Simulation summary

| Compound | Space group | Case | Functional | Remark | Result | expt. |
|---|---|---|---|---|---|---|
| (110) NbW₂Mo surface | F-43m | 4.5 Å film | r2SCAN meta-GGA | - | surface formation energy 3.05 J/m² | - |
| Pd₃Tl₂Se₂ | R-3m | neutral thallium monovacancy (V_Tl) (8-fold site), 28-atom cell, from the pure elements | HSE06 hybrid DFT | doubtful: it includes the strain energy of another functional's geometry | defect formation energy 1.44 eV | - |
| Zr₁₂AgAl₃ | P4/mmm | neutral aluminum-on-zirconium antisite (Al_Zr) (site 5 of 5), 32-atom cell | OFR2 | - | DOS within ~0.4 eV of EF 0.976 states/eV per atom | - |
| In₇N₂PAs₄ | Imm2 | neutral arsenic monovacancy (V_As) (site 4 of 4), 28-atom cell, from the pure elements | GAM | doubtful: it includes the strain energy of another functional's geometry | defect formation energy 1.04 eV | - |
| Nb₂W₃MoC₆ | Pmm2 | neutral tungsten monovacancy (V_W) (site 3 of 3), 48-atom cell, from the pure elements | r2SCAN meta-GGA | - | defect formation energy 5.47 eV | - |
| Y2ScInN4 | Pmm2 | P substituting for N (next to 3 In, 2 Sc and 1 Y), 1 in 16 | r2SCAN meta-GGA | - | a 4.826 Å; lattice constant b 4.849 Å; unit cell dimension c 9.514 Å; mean distance between the dopant and its 6 nearest neighbours 2.543 Å; change in average atomic volume 3.727 % | - |
| LaFeSi2 | Cmcm | (100) surface, 6.2 Å film | BEEF-vdW | - | WF 4.01 eV | - |
| Ga2Sn2Bi | I4/mmm | (101) surface, 3.8 Å film | r2SCAN meta-GGA | - | WF 4.31 eV | - |
| (10-10) ZnRhF₆ surface | R-3 | 4.3 Å film | r2SCAN meta-GGA | - | net magnetic moment μ 0.12 μB per atom | - |
| (100) Y₄BiTe₃ surface | I4/mmm | 12.2 Å film | r2SCAN meta-GGA | - | DOS within ~0.2 eV of EF 0.494 states/eV per atom | - |
| Mg₆LaSc | P4/mmm | tungsten substitutional on scandium (W_Sc), 1 in 4 | rMS-RPBEl | - | DOS within ~0.4 eV of EF 0.606 states/eV per atom | - |
| (010) ZrTiSiGe surface | Pm | 9.2 Å film | GGA-PBEsol | - | calculated E_gap 0.00 eV | - |
| Si₂GeSn | I2₁2₁2₁ | neutral silicon-on-tin antisite (Si_Sn), 32-atom cell, from the pure elements | HSE06 hybrid DFT | doubtful: it includes the strain energy of another functional's geometry | defect formation energy -0.17 eV | - |
| Ag9Cu | P4/mmm | (110) surface, 6.1 Å film | HSE06 hybrid DFT | - | WF 4.22 eV | - |
| Fe₃Co | P4/nmm | - | HSE06 hybrid DFT | - | net magnetic moment μ 2.60 μB per atom | Fe0.75Co0.25 (alloy, Im-3m): saturation moment per atom = 2.45 μB (magnetization) |
| (101) Sr₂Ag surface | I4/mcm | 13.2 Å film | HSE12s | - | calculated E_gap 0.00 eV | - |